{"compound": "Li2TlAlSe4 (lithium thallium aluminum selenide)", "space_group": "I-4, tetragonal", "system": "neutral lithium vacancy (site 1 of 2), 32-atom cell", "method": "r2SCAN", "theoretical largest Eg near the Fermi energy [eV]": 1.660, "theoretical highest occupied to lowest unoccupied eigenvalue gap [eV]": 0.000}
{"compound": "BaMg2P2", "space_group": "I4/mmm", "system": "Te substituting for P, 1 in 18", "method": "optB88-vdW", "theoretical largest Eg near the Fermi energy [eV]": 0.855, "theoretical highest occupied to lowest unoccupied eigenvalue gap [eV]": 0.000}
{"compound": "niobium ditelluride (NbTe2)", "system": "iron atom occupying a niobium lattice site in a sheet, 1 in 12", "method": "HSE06", "remark": "doubtful: the cells may be in different spin or electronic states, so their differences needn't come from the stated change", "theoretical largest Eg near the Fermi energy [eV]": 0.404, "theoretical highest occupied to lowest unoccupied eigenvalue gap [eV]": 0.404, "net spin magnetisation per cell [μ_B]": 8.999}
{"compound": "Ba2MgGe2O7", "space_group": "P-421m, tetragonal", "method": "HSE06", "theoretical largest Eg near the Fermi energy [eV]": 5.532, "theoretical highest occupied to lowest unoccupied eigenvalue gap [eV]": 5.532}
{"compound": "delafossite copper gallium oxide", "system": "molybdenum atom occupying a gallium lattice site, 14.3% Mo", "method": "HSE06", "theoretical largest Eg near the Fermi energy [eV]": 1.894, "theoretical highest occupied to lowest unoccupied eigenvalue gap [eV]": 1.894, "net spin magnetisation per cell [μ_B]": 3, "experiment": "undoped CuGaO2 (R-3m): band gap = 2.55 eV (powder, optical absorption)"}
{"compound": "Al2TeSe4", "space_group": "I4/m", "system": "neutral Se-on-Te antisite, 28-atom cell", "method": "GW (G0W0 from r2SCAN)", "theoretical largest Eg near the Fermi energy [eV]": 2.451, "theoretical highest occupied to lowest unoccupied eigenvalue gap [eV]": 2.451}
{"compound": "trirutile zinc tantalate", "system": "carbon atom occupying an oxygen lattice site (site 1 of 2), 4.17% C", "method": "PBEsol", "remark": "doubtful", "theoretical largest Eg near the Fermi energy [eV]": 0.578, "experiment": "undoped ZnTa2O6 (Pbcn): band gap = 4.36 eV"}
{"compound": "Sc2InAlN4", "space_group": "Cmmm", "method": "r2SCAN", "theoretical largest Eg near the Fermi energy [eV]": 1.330, "theoretical highest occupied to lowest unoccupied eigenvalue gap [eV]": 1.330}
{"compound": "CdAs2", "space_group": "I4122", "method": "HSE06", "theoretical largest Eg near the Fermi energy [eV]": 0.928, "theoretical highest occupied to lowest unoccupied eigenvalue gap [eV]": 0.928, "experiment": "band gap = 1.0 eV (approximate value, crystalline)"}
{"compound": "Ba4SrAu2O8 (barium strontium gold oxide)", "space_group": "I4/mmm, tetragonal", "system": "lanthanum atom occupying a barium lattice site, 1 in 12", "method": "r2SCAN", "remark": "doubtful: the moment doesn't fit the electron count, so bands are partly filled on this k-mesh", "theoretical largest Eg near the Fermi energy [eV]": 1.500, "theoretical highest occupied to lowest unoccupied eigenvalue gap [eV]": 0.000}
{"compound": "Pb3CdSn2Se6 (lead cadmium tin selenide)", "space_group": "P1, triclinic", "system": "lithium atom occupying a lead lattice site (site 1 of 3), 1 in 6", "method": "SOGGA11", "theoretical largest Eg near the Fermi energy [eV]": 0.218, "theoretical highest occupied to lowest unoccupied eigenvalue gap [eV]": 0.000}
{"compound": "trigonal cesium antimony chloride", "space_group": "P-3m1, trigonal", "system": "cadmium atom occupying an antimony lattice site, 25% Cd", "method": "r2SCAN", "remark": "doubtful", "theoretical largest Eg near the Fermi energy [eV]": 2.742, "experiment": "undoped Cs3Sb2Cl9 (P-3m1): optical gap = 3.09 eV (powder)"}
{"compound": "Al6AsSb5", "space_group": "Pmm2, orthorhombic", "system": "tin atom occupying an aluminum lattice site (site 2 of 4), 1 in 24", "method": "PBEsol", "theoretical largest Eg near the Fermi energy [eV]": 0.697, "theoretical highest occupied to lowest unoccupied eigenvalue gap [eV]": 0.000}
{"compound": "Fe3Al2Si3", "space_group": "P-1", "system": "C substituting for Si (7-fold site), 4.17% C", "method": "HSE12", "remark": "doubtful: the cell isn't fully relaxed", "theoretical largest Eg near the Fermi energy [eV]": 1.352, "theoretical highest occupied to lowest unoccupied eigenvalue gap [eV]": 1.352, "experiment": "undoped Fe3Al2Si3 (P-1): band gap = 0.18 eV (polycrystal, Arrhenius plot of resistivity)"}
{"compound": "Cu2GaAlO4 (copper gallium aluminum oxide)", "space_group": "P-3m1, trigonal", "method": "HSE06", "theoretical largest Eg near the Fermi energy [eV]": 2.886, "theoretical highest occupied to lowest unoccupied eigenvalue gap [eV]": 2.886, "experiment": "CuAl0.5Ga0.5O2 (alloy, R-3m): band gap = 2.84 eV (optical absorption)"}
{"compound": "Cu2CdSiS4", "space_group": "Pmn21, orthorhombic", "system": "bromine atom occupying a sulfur lattice site (site 2 of 3), 1 in 16", "method": "LDA", "theoretical largest Eg near the Fermi energy [eV]": 0.514, "theoretical highest occupied to lowest unoccupied eigenvalue gap [eV]": 0.000, "experiment": "undoped Cu2CdSiS4 (wurtz-stannite, Pmn21): band gap = 2.45 eV (300 K, indirect)"}
{"compound": "Cd5HgTe6 (cadmium mercury telluride)", "space_group": "R3, rhombohedral", "system": "neutral tellurium vacancy (site 4 of 4), 24-atom cell", "method": "HLE17", "theoretical largest Eg near the Fermi energy [eV]": 1.208, "theoretical highest occupied to lowest unoccupied eigenvalue gap [eV]": 1.208}
{"compound": "ilmenite-type ZnTiO3", "space_group": "R-3", "system": "V substituting for Zn, 7.14% V", "method": "HSE06", "theoretical largest Eg near the Fermi energy [eV]": 2.839, "theoretical highest occupied to lowest unoccupied eigenvalue gap [eV]": 1.848, "net spin magnetisation per cell [μ_B]": 3, "highest spin magnetic moment among all atomic sites [μ_B]": 2.313, "experiment": "undoped ZnTiO3 (R-3): band gap = 3.1 eV"}
{"compound": "barium tetrafluorobromate (BaBr2F8)", "space_group": "I-4, tetragonal", "method": "HSE06", "theoretical largest Eg near the Fermi energy [eV]": 5.225, "theoretical highest occupied to lowest unoccupied eigenvalue gap [eV]": 5.225}
{"compound": "chalcopyrite zinc silicon arsenide", "system": "gold atom occupying a silicon lattice site, 1 in 10", "method": "HSE06", "theoretical largest Eg near the Fermi energy [eV]": 1.307, "theoretical highest occupied to lowest unoccupied eigenvalue gap [eV]": 0.000, "experiment": "undoped ZnSiAs2 (I-42d): band gap = 1.7 eV"}
{"compound": "magnesium sesquicarbide (Mg2C3)", "space_group": "Pnnm, orthorhombic", "system": "strontium atom occupying a magnesium lattice site, 1 in 16", "method": "DD-r2SCANH", "theoretical largest Eg near the Fermi energy [eV]": 2.845, "theoretical highest occupied to lowest unoccupied eigenvalue gap [eV]": 2.845}
{"compound": "Pb4SSeTe2", "space_group": "R-3m", "system": "As substituting for Se, 1 in 4", "method": "HSE06", "theoretical largest Eg near the Fermi energy [eV]": 0.586, "theoretical highest occupied to lowest unoccupied eigenvalue gap [eV]": 0.000}
{"compound": "BaSrSe2O6", "space_group": "R-3, rhombohedral", "method": "DSH", "theoretical largest Eg near the Fermi energy [eV]": 7.564, "theoretical highest occupied to lowest unoccupied eigenvalue gap [eV]": 7.564}
{"compound": "rhombohedral barium bismuthate", "space_group": "R-3, rhombohedral", "system": "tantalum atom occupying a barium lattice site, 1 in 8", "method": "GAM", "theoretical largest Eg near the Fermi energy [eV]": 0.599, "theoretical highest occupied to lowest unoccupied eigenvalue gap [eV]": 0.000}